DFT (PBEsol) predicts that tetragonal MoTi$_2$Si$_2$ (P4/mbm) has a density of states within about 0.2 eV of the Fermi energy of 0.424 states/eV per atom.
DFT (PBEsol) predicts that Hf2OsPdP2 (P-4m2) has a density of states within about 0.2 eV of the Fermi energy of 0.021 states/eV per atom, a G$_{Hill}$ of 51.91 GPa, a Hill-averaged Young's modulus of 141.7 GPa, an elastic stiffness constant C$_{11}$ of 260.9 GPa, an elastic stiffness constant C$_{12}$ of 119.4 GPa and an elastic stiffness constant C$_{13}$ of 148.4 GPa.
N12 gives tetragonal CoRhCaP$_2$ (I$\bar{4}$m2) (+1.5% biaxial strain in the (100) plane, other dimensions held) (remark: doubtful: the average over energy may be far from the value at the Fermi level itself, and can even change the other way) a density of states within about 0.2 eV of the Fermi energy of 0.631 states/eV per atom.
WC predicts that orthorhombic Al$_2$In$_3$N$_4$As (Imm2) (+1.6% biaxial strain in the (001) plane, other dimensions held) has a density of states within about 0.2 eV of the Fermi energy of 0.085 states/eV per atom.
MS-PBEl predicts that trigonal IrCo$_2$TiSi$_5$ (P3m1) (+1% biaxial strain in the (0001) plane) has a density of states within about 0.2 eV of the Fermi energy of 0.492 states/eV per atom, a strain energy of 2.187 meV atom⁻¹ and an average in-plane normal stress (+ tensile, − compressive) of 2.404 GPa.
AM05 predicts that FeCoPtMn5 (Pmm2) (on the lattice of FeCoPtNi5) (remark: doubtful) has a density of states within about 0.2 eV of the Fermi energy of 1.322 states/eV per atom, a spin polarization around the Fermi energy of 7.80 % and a highest spin magnetic moment among all atomic sites of 1.568 Bohr magnetons.
rev-vdW-DF2 predicts that monoclinic ordered Hf$_{0.5}$Zr$_{0.5}$S$_{0.5}$Te$_{0.5}$Se (Pm) (-2.25% biaxial strain in the (100) plane, other dimensions held) has a density of states within about 0.2 eV of the Fermi energy of 0.195 states/eV per atom, a strain energy of 10.39 meV atom⁻¹ and an average in-plane normal stress (+ tensile, − compressive) of -2.769 GPa.
DFT (PBEsol) predicts that TiTaO4 (I-4m2) (-0.8% biaxial strain in the (001) plane) has a density of states within about 0.2 eV of the Fermi energy of 0.684 states/eV per atom, a spin polarization around the Fermi energy of 84.00 %, a highest spin magnetic moment among all atomic sites of 0.597 Bohr magnetons, a strain energy of 1.508 meV atom⁻¹ and an average in-plane normal stress (+ tensile, − compressive) of -2.129 GPa.
DFT (LDA) gives orthorhombic FeScC$_2$ (Amm2) (+1.6% biaxial strain in the (001) plane) a density of states within about 0.2 eV of the Fermi energy of 0.616 states/eV per atom, a Fermi-surface average of v$_F$ of 2.249 10⁵ m/s, a spin polarization around the Fermi energy of -21.90 %, a highest spin magnetic moment among all atomic sites of 0.625 Bohr magnetons, a MAE (positive for easy axis) of -0.001 meV atom⁻¹ and a MAE per unit volume (positive for easy-axis anisotropy) of -0.014 MJ/m³.
DFT (LDA) predicts that orthorhombic PtTi$_2$Hf (Ama2) has a density of states within about 0.2 eV of the Fermi energy of 1.257 states/eV per atom.
hybrid DFT (HSE06) gives cubic InPd$_2$Mn (Fm$\bar{3}$m) (+3% biaxial strain in the (001) plane) a density of states within about 0.2 eV of the Fermi energy of 0.322 states/eV per atom, a spin polarization around the Fermi energy of -11.14 % and a highest spin magnetic moment among all atomic sites of 4.478 Bohr magnetons. In experiments on unstrained InPd2Mn (cubic, Fm-3m), the ordered moment is 4.3 μB (for Mn, 4.2 K).
hybrid DFT (HSE06) predicts that trigonal Al$_4$CuAg$_2$Pt (P3m1) has a density of states within about 0.2 eV of the Fermi energy of 0.151 states/eV per atom.
DFT (r2SCAN) predicts that rhombohedral Sn$_2$InCuO$_6$ (R3) (-3% uniaxial strain along [0001]) has a density of states within about 0.2 eV of the Fermi energy of 0.758 states/eV per atom, a strain energy of 4.609 meV atom⁻¹ and an axial stress under uniaxial loading (tensile positive) of -3.628 GPa.
HSEsol predicts that orthorhombic Gd$_2$B$_3$C$_2$ (Cmmm) (+1.5% uniaxial strain along [001], other dimensions held) has a density of states within about 0.2 eV of the Fermi energy of 0.220 states/eV per atom, a spin polarization around the Fermi energy of 11.49 % and a highest spin magnetic moment among all atomic sites of 7.066 Bohr magnetons.
AM05 predicts that orthorhombic Ga$_2$Sc (Cmcm) has a density of states within about 0.2 eV of the Fermi energy of 0.593 states/eV per atom.
optB88-vdW gives A15 IrCr$_3$ (at 10 GPa) a density of states within about 0.2 eV of the Fermi energy of 1.434 states/eV per atom.
DFT (PBEsol) predicts that hcp nickel (P6$_3$/mmc) has a density of states within about 0.2 eV of the Fermi energy of 2.007 states/eV per atom, a Fermi-surface average of v$_F$ of 1.949 10⁵ m/s, a spin polarization around the Fermi energy of -83.11 %, a G$_{Hill}$ of 88.83 GPa, a Hill-averaged Young's modulus of 235.7 GPa and a highest spin magnetic moment among all atomic sites of 0.599 Bohr magnetons. Measurements on Ni (Fm-3m) find a shear modulus of 78 GPa (approximate value), a Young's modulus of 210 GPa (298 K) and an ordered moment of 0.62 μB (for Ni, neutron scattering).
LDA (VWN) predicts that rhombohedral Ga$_4$Pd$_3$Pt (R3) has a density of states within about 0.2 eV of the Fermi energy of 0.247 states/eV per atom.
r2SCAN-L predicts that cubic VBaO$_3$ has a density of states within about 0.2 eV of the Fermi energy of 0.353 states/eV per atom, a spin polarization around the Fermi energy of 84.99 % and a highest spin magnetic moment among all atomic sites of 1.019 Bohr magnetons.
DFT (r2SCAN) gives orthorhombic Cu$_3$NbTi$_2$ (Amm2) a density of states within about 0.2 eV of the Fermi energy of 0.700 states/eV per atom.
WC gives HfPtIn5 (P4/mmm) a density of states within about 0.2 eV of the Fermi energy of 0.427 states/eV per atom.
WC predicts that Au2CuSn4 (C2/m) (at 1 GPa) has a density of states within about 0.2 eV of the Fermi energy of 0.331 states/eV per atom.
DFT (r2SCAN) gives cubic GaAu$_2$ (Fm$\bar{3}$m) a density of states within about 0.2 eV of the Fermi energy of 0.337 states/eV per atom, a Fermi-surface average of v$_F$ of 13.09 10⁵ m/s, a G$_{Hill}$ of 10.06 GPa, a Hill-averaged Young's modulus of 29.31 GPa, an elastic stiffness constant C$_{11}$ of 119.1 GPa and an elastic stiffness constant C$_{12}$ of 109.4 GPa.
OFR2 gives cubic Ir$_3$Cr (Pm$\bar{3}$m) (+0.75% shear strain between [110] and [001]) a density of states within about 0.2 eV of the Fermi energy of 0.705 states/eV per atom, a Fermi-surface average of v$_F$ of 5.810 10⁵ m/s, a spin polarization around the Fermi energy of 40.42 %, a highest spin magnetic moment among all atomic sites of 1.923 Bohr magnetons, a strain energy of 0.677 meV atom⁻¹ and a stress in shear of 2.094 GPa.